{"formula": "tetragonal Bi₂ZnO₆", "sg": "P4₂/mnm, no. 136", "xc": "r²SCAN", "E_f [eV per atom]": -1.05}
{"formula": "monoclinic LiSbO₃ (lithium antimonate)", "sg": "C2/m, no. 12", "xc": "Slack's formula on r²SCAN's elastic constants", "κ_lat at 300 K from Slack's equation [W m-1 K-1]": 4.2}
{"formula": "orthorhombic TlMgPS₄", "sg": "I222, no. 23", "case": "gap: HSE06, wavelength: 589, thickness: 500", "xc": "r²SCAN+rVV10 with independent particles and HSE06's gap, where absorption reaches 1 per μm", "remark": "by direct transitions alone, 0.27 eV above the indirect gap", "absorption onset (α = 1 μm⁻¹) [eV]": 3.95}
{"formula": "orthorhombic PbMn₂O₄", "sg": "C222₁, no. 20", "xc": "r²SCAN+U+rVV10", "crystal density [g/cc]": 7.40, "decomposition energy (negative if stable) [meV atom⁻¹]": 63}
{"formula": "orthorhombic Ca₃LuGeSi₅", "sg": "Amm2, no. 38", "xc": "GGA-PBE", "E_f [eV per atom]": -0.48}
{"formula": "hexagonal CaGa₂P₂", "sg": "P6₃/mmc, no. 194", "xc": "HSE", "cell volume per atom [Å^3/atom]": 21.1}
{"formula": "Nb3GeN", "sg": "Cmcm", "xc": "r²SCAN", "crystal density [g/cc]": 8.38, "decomposition energy (negative if stable) [meV atom⁻¹]": 28, "E_coh per atom [eV per atom]": 6.43, "DOS at EF [per eV per atom]": 0.40}
{"formula": "CsLuSe2", "sg": "R-3m", "xc": "r²SCAN", "cell volume per atom [Å^3/atom]": 31.2}
{"formula": "CrPS3", "sg": "P63", "xc": "GGA-PBE", "magnetization M [Bohr magnetons per atom]": 0.00}
{"formula": "CsRb2Bi", "sg": "Fm-3m", "xc": "r²SCAN+rVV10", "magnetization M [Bohr magnetons per atom]": 0.00}
{"formula": "monoclinic MnBr₂ (manganese bromide)", "sg": "P2/m, no. 10", "lab value": "MnBr2 (P-3m1): band gap = 4.4 eV (film, 1 layer, 1.7 K, scanning tunnelling spectroscopy)", "xc": "r²SCAN+rVV10", "calculated smallest direct band-gap energy Eg,dir [eV]": 2.77}
{"formula": "triclinic NaGe₂MoO₆", "sg": "P-1, no. 2", "xc": "r²SCAN", "cell volume per atom [Å^3/atom]": 11.8}
{"formula": "CrVO4-type gallium phosphate", "sg": "Cmcm, no. 63", "lab value": "GaPO4 (P3121): band gap = 7.1 eV; GaPO4 (trigonal, P3121): density = 3.567 g/cm³", "xc": "r²SCAN0", "calculated smallest direct band-gap energy Eg,dir [eV]": 7.07, "crystal density [g/cc]": 4.51, "decomposition energy (negative if stable) [meV atom⁻¹]": 35}
{"formula": "monoclinic CuSO₄ (copper(II) sulfate)", "sg": "C2/c, no. 15", "xc": "r²SCAN", "magnetization M [Bohr magnetons per atom]": 0.00}
{"formula": "orthorhombic Mg₆CoNi₂", "sg": "C222, no. 21", "xc": "GGA-PBE", "calculated energy gap [eV]": 0.00}
{"formula": "tetragonal NiMnS₂", "sg": "I-42d, no. 122", "xc": "r²SCAN", "maximum magnetic moment on an individual atom [μ_B]": 3.96, "μ0M [T]": 0.47, "absolute value of the spin polarization at EF [%]": 100, "energy of the lowest non-ferromagnetic order relative to the ferromagnetic state [meV per magnetic atom]": 25}
{"formula": "monoclinic Na₃BiZn₂O₆", "sg": "C2/m, no. 12", "xc": "GLLB-SC", "calculated GLLB-SC direct–fundamental gap difference [eV]": 0.07}
{"formula": "CsRbBr2", "sg": "P4/mmm", "xc": "an optimally tuned hybrid (PBE-based)", "tuned fraction of short-range exact exchange [%]": 49.5, "quadratic spread of the Wannier function used to tune the functional [Å²]": 2.11}
{"formula": "LuPt2Cd", "sg": "I4/mmm", "xc": "r²SCAN", "cell volume per atom [Å^3/atom]": 18.0}
{"formula": "MgVO2", "sg": "R-3m", "xc": "GGA-PBE", "magnetization M [Bohr magnetons per atom]": 0.00}
{"formula": "Sc3Al2N4", "sg": "P3m1", "xc": "r²SCAN", "crystal density [g/cc]": 3.80, "decomposition energy (negative if stable) [meV atom⁻¹]": 153, "E_coh per atom [eV per atom]": 5.95, "DOS at EF [per eV per atom]": 0.16}
{"formula": "monoclinic Pb(SeO₃)₂", "sg": "P2₁/c, no. 14", "xc": "r²SCAN", "magnetization M [Bohr magnetons per atom]": 0.00}
{"formula": "LiRhTiO4", "sg": "Imma", "xc": "DFT-LDA", "magnetization M [Bohr magnetons per atom]": 0.00}
{"formula": "trigonal ordered K₀.₅Li₀.₅ClO₄", "sg": "P-3, no. 147", "xc": "HSE", "cell volume per atom [Å^3/atom]": 14.5}
{"formula": "cubic ordered ScIn₀.₅Al₀.₅", "sg": "Fm-3m, no. 225", "xc": "r²SCAN", "calculated energy gap [eV]": 0.00}
{"formula": "tetragonal KNiFeF₆", "sg": "P4₂/mmc, no. 131", "xc": "r²SCAN+U", "E_f [eV per atom]": -2.64}
{"formula": "tetragonal CsFeRuAs₂", "sg": "P4/nmm, no. 129", "xc": "r²SCAN", "cell volume per atom [Å^3/atom]": 24.4}
{"formula": "hexagonal AcMg₃N₃", "sg": "P6₃/mmc, no. 194", "xc": "HSE", "calculated energy gap [eV]": 2.19}
{"formula": "cubic BaSrZnWO₆", "sg": "F-43m, no. 216", "lab value": "BaSrZnWO6 (Fm-3m): band gap = 3.5 eV (powder, 295 K, diffuse reflectance)", "xc": "HSE", "calculated smallest direct band-gap energy Eg,dir [eV]": 4.58}
{"formula": "tetragonal Li₂TiVO₄", "sg": "I-4m2, no. 119", "xc": "r²SCAN", "magnetization M [Bohr magnetons per atom]": 0.00}
{"formula": "monoclinic NaGa₂H₇", "sg": "C2, no. 5", "xc": "r²SCAN", "cell volume per atom [Å^3/atom]": 14.4}
{"formula": "orthorhombic CaLu₂S₄", "sg": "Pnma, no. 62", "xc": "HSE", "E_f [eV per atom]": -2.21}